First-principles data

Calculations on 1T-hafnium(IV) selenide (P-3m1) with rev-vdW-DF2 yield a modulus of rigidity (Hill average) of 25.79 GPa, a Young's modulus (Voigt–Reuss–Hill average) of 62.86 GPa, an elastic modulus C11 of 126.4 GPa, an elastic modulus C12 of 25.93 GPa and an elastic modulus C13 of 10.48 GPa.
Calculations on LiGaSSe (I212121) with GGA-PBEsol yield a mass density of 3.603 g cm⁻³, a mean nearest-neighbour distance of 2.367 Å, an a of 5.655 Å, a b-axis lattice constant of 5.808 Å, a lattice parameter c of 10.54 Å and an average of the 4 shortest interatomic distances from the Li site of 2.482 Å.
When unstrained ZnS (P63mc) is measured, the electron mass is 0.28 m_e (experimental value quoted from Madelung's 1992 compilation). Calculations on hexagonal zinc(II) sulfide (uniaxially strained by -1.5% along [1-100]) with GGA-PBE yield a m_e* of 0.17 m₀.
Calculations on Hf2ZrS6 (P-3m1) (-2.25% biaxial strain in the (0001) plane) with HSE06@PBE yield a calculated min. direct gap of 2.495 eV.